DFT results

1. ordered In0.75Al0.25P0.5As0.5 [Cm, No. 8], (001) plane strained biaxially by +2%: PBEsol volume 26 Å^3/atom
2. ordered Ba0.5Ca0.5ZrO3 [P4/mmm, No. 123]: PBE density ρ 5.173 g/cc, average nearest-neighbor distance 2.250 Å, a-axis length 4.183 Å, length of lattice vector c 8.362 Å, minimum distance from Zr to any other atom 2.046 Å
3. CuAu-ordered InGaP2 [P-4m2]: LDA calculated bandgap 0.9 eV; vs measured: InGaP2 (alloy, F-43m): band gap 1.9 eV (295 K)
4. Mg2Sb [Fm-3m, No. 225]: PET-OMAD-S (machine-learned potential) E_f -0.2 eV atom⁻¹